{"compound": "CoMnO₂", "space_group": "I4̄2d", "method": "r2SCAN+U", "mean atomic volume [Å3/atom]": 12.5}
{"compound": "RaSn2O5", "space_group": "P-1", "method": "HSE06", "mean atomic volume [Å3/atom]": 16.9}
{"compound": "Ru₃ZnGe₂", "space_group": "Cmmm", "method": "r2SCAN", "mean atomic volume [Å3/atom]": 13.5}
{"compound": "Ni3CuN", "space_group": "Pm-3m", "system": "no spin", "method": "r2SCAN", "mean atomic volume [Å3/atom]": 10.1}
{"compound": "Ba₃InSb₃", "space_group": "Cmce", "method": "r2SCAN+rVV10", "mean atomic volume [Å3/atom]": 40.2}
{"compound": "paraelectric LiNbO₃", "space_group": "R3̄c", "method": "r2SCAN", "mean atomic volume [Å3/atom]": 10.6, "expt.": "volume = 10.29 Å³/atom (diffraction)"}
{"compound": "V3Re4Al", "space_group": "I4/mmm", "method": "r2SCAN", "mean atomic volume [Å3/atom]": 13.8}
{"compound": "Pt₃Ge", "space_group": "Imma", "method": "r2SCAN", "mean atomic volume [Å3/atom]": 15.3}
{"compound": "ScIn₂O₂", "space_group": "R3̄m", "method": "r2SCAN", "mean atomic volume [Å3/atom]": 16.6}
{"compound": "CaN₉", "space_group": "P1̄", "method": "r2SCAN", "mean atomic volume [Å3/atom]": 17.9}
{"compound": "BaLa₄₇Ni₁₅C", "space_group": "Cm", "method": "r2SCAN", "mean atomic volume [Å3/atom]": 30.6}
{"compound": "BaC₂", "space_group": "R3̄m", "method": "HSE06+D3", "mean atomic volume [Å3/atom]": 18.4}
{"compound": "V3Re4N5", "space_group": "P-6m2", "method": "r2SCAN", "mean atomic volume [Å3/atom]": 10.0}
{"compound": "Bi₁₁CmO₁₂(SO₃)₆", "space_group": "P1", "method": "r2SCAN", "mean atomic volume [Å3/atom]": 14.1}
{"compound": "NaCa3Sn8P8", "space_group": "R-3m", "method": "r2SCAN", "mean atomic volume [Å3/atom]": 24.2}
{"compound": "Zr3SnC2Sb", "space_group": "P21/m", "method": "r2SCAN", "mean atomic volume [Å3/atom]": 18.3}